First-principles data

Task: estimate the PET-OMat-S (machine-learned potential) result for barium yttrium niobium oxide (Ba₂YNbO₆) (P4/mmm) (P4/mmm ordered phase, 33% dissimilar pairs).
Answer: average volume per atom 15.7 Å³/atom
In the lab, Ba2YNbO6 (Fm-3m) shows a volume of 14.99 Å³/atom (diffraction).

Task: estimate the rigid-ion Morse (force field) result for TiSi3O8 (R-3m) (-0.75% biaxial strain in the (11-20) plane).
Answer: average volume per atom 18.1 Å³/atom

Q: What does LDA give for Fe2SSe (P4mm) (remark: doubtful)?
A: The average volume per atom is 16.3 Å³/atom.

Task: estimate the GGA-PBEsol result for cobalt germanide (CoGe₂) (Cmce).
Answer: average volume per atom 14.0 Å³/atom

Q: What does PET-OMat-S (machine-learned potential) give for lead zirconium titanium oxide (Pb₂ZrTiO₆) (Pmm2) (at p = 15 GPa)?
A: The average volume per atom is 12.7 Å³/atom.

Task: estimate the GGA-PBE result for TaN (P63mc) (at 8 GPa).
Answer: average volume per atom 12.7 Å³/atom
In experiments on TaN (P6/mmm) at ambient pressure, the volume is 11.28 Å³/atom (diffraction).

Q: What does rev-vdW-DF2 give for BaGeH₄ (P4/nmm)?
A: The average volume per atom is 13.3 Å³/atom.

Task: estimate the GGA-PBE result for intermetallic Zr₃Sn (Fm-3m).
Answer: average volume per atom 22.7 Å³/atom
Measurements on Zr3Sn (Pm-3n) find a volume of 22.31 Å³/atom (diffraction).

Task: estimate the PET-OMAD-S (machine-learned potential) result for TaCr5N6 (P-6m2) (at 6 GPa).
Answer: average volume per atom 8.2 Å³/atom

Q: What does PET-OMAD-S (machine-learned potential) give for Ga4PN3 (P-43m) (-2% biaxial strain in the (111) plane)?
A: The average volume per atom is 13.0 Å³/atom.

Q: What does GGA-PBE give for Si2GeSn (P3m1) (+2.25% uniaxial strain along [11-20])?
A: The average volume per atom is 25.3 Å³/atom.

Task: estimate the GGA-PBE result for intermetallic MnZn₃ (P4/mmm).
Answer: average volume per atom 13.9 Å³/atom
As measured, MnZn3 (Pm-3m) has a volume of 14.38 Å³/atom (diffraction).